r2SCAN meta-GGA run on Al (space group #225), [001] axis strained uniaxially by -1% finished: N(E) within ~0.2 eV of EF = 0.362 states/eV per atom, mean magnitude of the group velocity on the Fermi surface = 14.96 10⁵ m/s, direction-averaged Drude plasma frequency = 12.33 eV, in-plane Drude plasma frequency = 12.38 eV, c-axis unscreened plasma energy = 12.23 eV, orientation-averaged ρλ product = 5.387 10⁻¹⁶ Ω m²; vs measured: unstrained Al (Fm-3m): plasma energy 15.3 eV (Drude fit to optical data), plasma energy 14.9 eV, plasma energy 12.5 eV (Drude fit to optical data), product of resistivity and mean free path 7.6 10⁻¹⁶ Ω m² (single crystal, by Fuchs' model, residual resistivity against thickness)
r2SCAN meta-GGA run on CuAl2-type AgIn2 finished: V/N = 22.5 A^3/atom; vs measured: volume 22.17 Å³/atom (diffraction)
DFT (PBEsol) run on L21 ScAu2In (remark: without LO-TO splitting) finished: top zone-centre optical mode = 184 1/cm
DFT (PBEsol) run on B1 BaTe, -2% isotropic strain within the (001) plane finished: computed smallest direct gap = 1.662 eV